MnVB$_{6}$ [Cm] by r2SCAN meta-GGA => magnetic moment per atom 0.16 μ_B/atom
Mg$_{3}$CdZn$_{4}$O$_{8}$ [P3m1], neutral missing Zn atom (site 1 of 4), 48-atom cell, μ$_{i}$ = μ$_{i}$(pure element) by r2SCAN+D3(BJ) => E$_{form}$ 6.22 eV
Nb$_{4}$SiC$_{2}$ [Cmcm], In dopant on a Si site, 1/6 substitution by HSE06 hybrid DFT => substitution energy E$_{sub}$ 2.33 eV
RhPt$_{2}$Pd$_{8}$ [C2/m], (001)-oriented surface, film thickness 17.7 Å by r2SCAN+SOC (remark: doubtful: it includes the strain energy of another functional's geometry) => γ$_{surf}$ 2.01 J/m²
Zr$_{2}$TeSe [Pmc2$_{1}$] by DFT (PBEsol) => speed of sound (shear waves, polycrystal) 2.578 km s⁻¹, Θ$_{D}$ (elastic) 306.0 K
Ga$_{2}$B$_{3}$N$_{5}$ [Cm], Sn dopant on a Ga site (site 1 of 2), 1/6 substitution by r2SCAN meta-GGA => a 9.210 Å, lattice constant b 2.805 Å, cell parameter along the c axis 7.104 Å, average distance from the dopant site to its 4 nearest neighbors 2.050 Å, ΔV/V (per-atom volumes) 3.118 %
SrPdZnSn2, (100) film, about 9 Å thick (on the ordered crystal's own axes), with Ni for the outermost Pd by r2SCAN meta-GGA => vacuum work function 3.75 eV
Ti$_{3}$PN [Cmcm], (110)-oriented surface, film thickness 12.1 Å by HSE06 hybrid DFT (remark: doubtful: it includes the strain energy of another functional's geometry) => γ$_{surf}$ 2.41 J/m²
Co$_{3}$PdNi [R3m], (11$\bar{2}$0)-oriented surface, film thickness 8.9 Å by DFT (PBEsol) => vacuum work function 4.59 eV
KNaTeBr$_{6}$ [P312], neutral Ar at an interstitial site, 27 atoms per supercell by DFT (PBEsol) => calculated largest energy gap near the Fermi level 2.456 eV, calculated energy separation between the highest filled and lowest empty states 2.456 eV
LiZrRhSn [F$\bar{4}$3m] by N12 => CBM effective mass 2.43 m_e
In$_{3}$Ga$_{3}$As$_{4}$Sb$_{2}$ [Pm] by HSE06 hybrid DFT => calculated largest energy gap near the Fermi level 0.240 eV, calculated energy separation between the highest filled and lowest empty states 0.240 eV
Nb$_{2}$Cr$_{3}$Co [R$\bar{3}$m], Cu dopant on a Co site, 1/4 substitution by r2SCAN+rVV10 => mean density of states in a window of roughly ±0.4 eV centred on E$_{F}$ 1.175 states/eV per atom
In$_{3}$AsSSe$_{2}$ [Pmn2$_{1}$] by SevenNet-l3i5 (machine-learned potential) => lowest optical-branch frequency at the BZ center (negative for an imaginary mode) 18.34 1/cm
SrMg$_{2}$Sn$_{4}$ [P$\bar{1}$], neutral missing Sr atom, 28-atom cell, μ$_{i}$ = μ$_{i}$(pure element) by DFT (PBEsol) => E$_{form}$ 2.32 eV
La$_{2}$Sc$_{4}$Ge$_{3}$O$_{2}$ [I4/mmm], (101)-oriented surface, film thickness 12.6 Å by optPBE-vdW (remark: doubtful: it includes the strain energy of another functional's geometry) => γ$_{surf}$ 1.24 J/m²
GeP [R3m], isolated sheet, 3 ML by r2SCAN meta-GGA => calculated smallest direct gap 1.824 eV; vs measured: bulk GeP (C2/m): band gap = 0.9 eV
GeBi$_{4}$Te$_{7}$ [P$\bar{3}$m1], P dopant on a Te site (site 3 of 4), 1/21 substitution by HSE06 hybrid DFT (remark: doubtful: it includes the strain energy of another functional's geometry) => substitution energy E$_{sub}$ 1.63 eV
Ba2FeBiO6 [Fm-3m], (110) surface, 11.7 Å film by r2SCAN+rVV10 (remark: not the ground state) => magnetic moment per atom 0.30 μ_B/atom
pyrite-type PbO2 [Pa-3], (110) surface, 5.7 Å film by DFT (PBEsol) => E$_{vac}$ − E$_{CBM}$ 6.44 eV
Co$_{4}$NiAl$_{3}$ [Cmmm] by DFT (PBEsol) => mean density of states in a window of roughly ±0.4 eV centred on E$_{F}$ 0.811 states/eV per atom, spin polarization near E$_{F}$ -18.72 %, largest local magnetic moment (spin contribution) 0.381 Bohr magnetons, MAE (positive for easy axis) -0.013 meV per atom, K$_{u}$ -0.193 MJ/m³, orbital part of the moment on the most strongly magnetic element 0.047 Bohr magnetons
TiRuRhZn [F-43m] by DFT (PBEsol) => lowest optical-branch frequency at the BZ center (negative for an imaginary mode) 183.6 1/cm
K2AgVSe4 [Fddd] by HISS => calculated VBM–CBM gap 2.18 eV
KLiCu$_{2}$Cl$_{4}$ [I222] by HSE06 hybrid DFT => calculated VBM–CBM gap 3.71 eV
Sr$_{4}$TiCoO$_{8}$ [Cmmm] by DFT (PBEsol) => spin polarization near E$_{F}$ -68.30 %, largest local magnetic moment (spin contribution) 0.701 Bohr magnetons
Pd$_{2}$AsTe [P$\bar{6}$m2] by MGGAC (remark: doubtful) => mean Fermi velocity ⟨v$_{F}$⟩ 5.769 10⁵ m/s
SrRh$_{2}$SiAs [I4mm], (100)-oriented surface, film thickness 6.2 Å by MS-B86bl => mean density of states in a window of roughly ±0.2 eV centred on E$_{F}$ 0.499 states/eV per atom
BaPdIn [C2/m], (010)-oriented surface, film thickness 4.7 Å by DFT (PBEsol) => mean density of states in a window of roughly ±0.2 eV centred on E$_{F}$ 0.624 states/eV per atom
W$_{3}$MoGe$_{2}$Si$_{6}$ [Pm], neutral missing Si atom (next to 1 Mo, 5 Si and 4 W), 24-atom cell, μ$_{i}$ = μ$_{i}$(pure element) by DFT (PBEsol) => E$_{form}$ 3.02 eV
Zn5CdSnO8 [Immm] by r2SCAN meta-GGA => average volume per atom 11.3 Å3/atom
Cs$_{2}$GeClBr$_{5}$ [I4mm], Sn dopant on a Ge site, 1/4 substitution by optB88-vdW (remark: doubtful: it includes the strain energy of another functional's geometry) => substitution energy E$_{sub}$ -1.04 eV
Cd6SSe2Te3 [P-4m2], neutral S interstitial, 24-atom cell by PBEsol+D3 => calculated largest energy gap near the Fermi level 0.434 eV, calculated energy separation between the highest filled and lowest empty states 0.434 eV